Bulk modulus: calculated and measured

mu-YBO3 (C2/c)
- calculated, r²SCAN: 123 GPa
- measured: 164 GPa (monoclinic pseudo-vaterite, high-pressure powder XRD)

FeSb2 (Pnnm)
- calculated, r²SCAN+rVV10: 87 GPa
- calculated, GGA-PBEsol: 120 GPa
- calculated, r²SCAN: 82 GPa
- measured: 84 GPa (orthorhombic marcasite-type, high-pressure compression experiment)

groutite (MnO(OH))
- calculated, r²SCAN+U: 96 GPa
- calculated, r²SCAN+rVV10: 104 GPa
- calculated, r²SCAN: 95 GPa
- measured: 84 GPa (powder, energy-dispersive XRD in a multi-anvil press)

chalcostibite CuSbS2 (Pnma)
- calculated, r²SCAN+rVV10: 55.5 GPa
- calculated, r²SCAN+D4: 54 GPa
- calculated, r²SCAN: 48 GPa
- measured: 49 GPa (single crystal, synchrotron single-crystal XRD in neon)

TiPO4 (Cmcm)
- calculated, GGA-PBEsol: 120.7 GPa
- measured: 72 GPa (single crystal, room-temperature X-ray diffraction under pressure)

orthorhombic NH4BF4
- calculated, r²SCAN+rVV10: 25.2 GPa
- measured: 15.7 GPa

cubic K2SnCl6 (Fm-3m)
- calculated, AM05: 10.49 GPa
- calculated, GGA-PBEsol: 15.39 GPa
- calculated, r²SCAN: 16.74 GPa
- calculated, r²SCAN+rVV10: 19.8 GPa
- calculated, PET-OMat-S (machine-learned potential): 11.09 GPa
- measured: 14.3 GPa

LuFe2O4 (C2/m)
- calculated, r²SCAN+U: 168 GPa
- measured: 132 GPa (M1 monoclinic C2/m, powder, 298 K, B0' fixed at 4, synchrotron XRD)

fluorite EuF2
- calculated, GGA-PBEsol: 75.7 GPa
- calculated, GGA-PBE: 65.6 GPa
- calculated, r²SCAN+D3: 79.1 GPa
- calculated, r²SCAN: 77 GPa
- calculated, HSE: 69.6 GPa
- measured: 64.4 GPa (fluorite, single crystal, 300 K, adiabatic, from single-crystal constants, ultrasonic pulse)

YbFe4P12 (Im-3)
- calculated, r²SCAN: 159 GPa
- measured: 167 GPa (filled skutterudite, high-pressure X-ray diffraction)

ZnP2 (P41212)
- calculated, r²SCAN: 77 GPa
- calculated, r²SCAN+rVV10: 80 GPa
- measured: 62.91 GPa (listed as experimental)
- measured: 63.6 GPa (single crystal, ultrasonic velocities)

double hexagonal close-packed La
- calculated, LDA: 30.1 GPa
- calculated, r²SCAN: 23 GPa
- calculated, GGA-PBE: 25 GPa
- calculated, PBE0: 25.4 GPa
- calculated, revTPSS: 25.6 GPa
- measured: 24.5 GPa
- measured: 24.3 GPa (dhcp)

rock-salt KCl
- calculated, PBE0: 17.1 GPa
- calculated, HSE: 17.3 GPa
- calculated, LDA: 24.47 GPa
- calculated, r²SCAN: 19.1 GPa
- calculated, GGA-PBE: 16.4 GPa
- measured: 17 GPa (single crystal, from elastic constants)
- measured: 17.35 GPa (295 K)
- measured: 18.2 GPa (single crystal, 295 K, from single-crystal elastic constants)

Ti3GeC2 (P63/mmc)
- calculated, HSE: 195 GPa
- calculated, GGA-PBEsol: 190 GPa
- calculated, PET-MAD, Reuss's bound at 300 K, on a structure that the potential relaxed and DFT didn't: 170 GPa
- calculated, BLYP: 157 GPa
- calculated, r²SCAN: 188 GPa
- measured: 197 GPa (powder, diamond-anvil X-ray diffraction)

C40 TaSi2 (P6422)
- calculated, r²SCAN: 196 GPa
- calculated, GGA-PBEsol: 197.3 GPa
- calculated, HSE: 201.4 GPa
- calculated, GGA-PBE: 184.7 GPa
- calculated, the RPA on the bulk modulus (on r²SCAN's orbitals): 193 GPa
- measured: 192.5 GPa (295 K, resonant ultrasound spectroscopy)

α-Cu3V2O8 (P-1)
- calculated, r²SCAN+U: 78 GPa
- calculated, r²SCAN+U+rVV10: 89 GPa
- calculated, r²SCAN: 65.9 GPa
- calculated, r²SCAN+rVV10: 82 GPa
- measured: 52 GPa (high-pressure synchrotron X-ray diffraction)